DFT results

With PBE, we obtain for PbFCl-type samarium oxide chloride (remark: 4f moments left out) a net magnetic moment of 0.00 μB per atom. With HSE06+D3, we obtain for Tl2Hg3Se3S (P-1) a volume of 26.1 Å³ per atom. Calculations on Ta5Ge3C (P63/mcm) with PBEsol yield a volume of 14.9 Å³ per atom. With HSE06, we obtain for F5Mn2O (P1, #1) a largest atomic moment of 3.14 μB, a magnetisation of 0.00 T and a lead of parallel spins over the best other order of -5 meV per magnetic atom. With r²SCAN+rVV10, we obtain for I5SbSr4 (Cmmm, #65) a volume of 43.4 Å³ per atom. With r²SCAN+rVV10, we obtain for I4N2SrZr2 (P21/m, #11) a net magnetic moment of 0.00 μB per atom. Calculations on F6LiMnTl (P312, #149) with r²SCAN+U yield a largest atomic moment of 4.21 μB, a magnetisation of 0.00 T and a lead of parallel spins over the best other order of -5 meV per magnetic atom. With r2SCAN, we obtain for Al8Fe9Y2 (R-3m, #166) a largest atomic moment of 2.41 μB, a magnetisation of 0.76 T, a size of the spin polarisation at Fermi level of 6 % and a lead of parallel spins over the best other order of 12 meV per magnetic atom. Calculations on AsBrHg3Se4 (P63mc, #186) with HSEsol yield a net magnetic moment of 0.00 μB per atom. With r²SCAN+rVV10, we obtain for TaI4Br (Pmmn) a net magnetic moment of 0.00 μB per atom. Calculations on Al2Th (I41/amd, #141) with r2SCAN yield a volume of 23.6 Å³ per atom. Experimentally, Al2Th (P6/mmm) has a volume of 23.13 Å³/atom (diffraction). Calculations on ordered Rb0.5K0.5PO3 (C2, #5) with r2SCAN yield a density of 2.83 g/cm³, an energy above competing phases of 19 meV/atom and a cohesive energy of 4.96 eV/atom.